Simulation summary

When the (0001) surface of hexagonal Mn₃Co in P6₃/mmc (t_film = 3.9 Å) is calculated with r2SCAN, the theoretical Eg is 0.00 eV.
We ran HSE06 on monoclinic Sc₃Ir₂Ga₄ in C2/m and found that its theoretical Eg is 0.00 eV.
We ran HISS+SOC on the (110) surface of monoclinic RbAg₃Te₂ in C2/m (t_film = 8.7 Å) and found that its theoretical Eg is 1.64 eV.
We ran HSE06 on tetragonal Mg₂Y₃In in P4/mmm and found that its theoretical Eg is 0.00 eV.
When the (001) surface of monoclinic NaAlSe₂ in C2/m (t_film = 16.9 Å) is calculated with PBEsol, the theoretical Eg is 2.58 eV.
When the (100) surface of PdTl2Br2Cl4 in I4/mmm (6.9 Å film) is calculated with SG4, the theoretical Eg is 0.98 eV.
When monoclinic YScTa₂Ir₄Sb₂P₂ in Pm is calculated with HSE06, the theoretical Eg is 1.19 eV.
We ran r2SCAN on monoclinic Ta₂V₄FeIr in Pm and found that its theoretical Eg is 0.00 eV.
When tetragonal Zn₂In₃ in P4/mbm is calculated with LDA, the theoretical Eg is 0.00 eV.
We ran evGW0@r²SCAN on orthorhombic LiB₆C in Amm2 and found that its theoretical Eg is 2.60 eV.
When LaAgSeSO8 in P3m1 is calculated with PBEsol, the theoretical Eg is 2.33 eV.
We ran HSE06 on Cu3AgGa4O8 in R-3m and found that its theoretical Eg is 2.26 eV.
When the (101̄1) surface of rhombohedral Al₄HfZr₂C₆ in R3̄m (t_film = 8.6 Å) is calculated with PBEsol, the theoretical Eg is 0.00 eV.
When the (110) surface of tetragonal BeHgS₂ in I4̄2d (t_film = 5.8 Å) is calculated with HSE06, the theoretical Eg is 3.23 eV.
When an ultrathin sheet of low-temperature CrI₃ (layer count 2) is calculated with HISS, the theoretical Eg is 2.03 eV. In experiments on CrI3 (R-3), the optical gap is 1.51 eV (film, 2 layers, 10 K, transmission absorption spectroscopy).
When the (100) surface of CaGeO₃ perovskite in Pnma (t_film = 5.3 Å) is calculated with r²SCAN+rVV10, the theoretical Eg is 3.04 eV.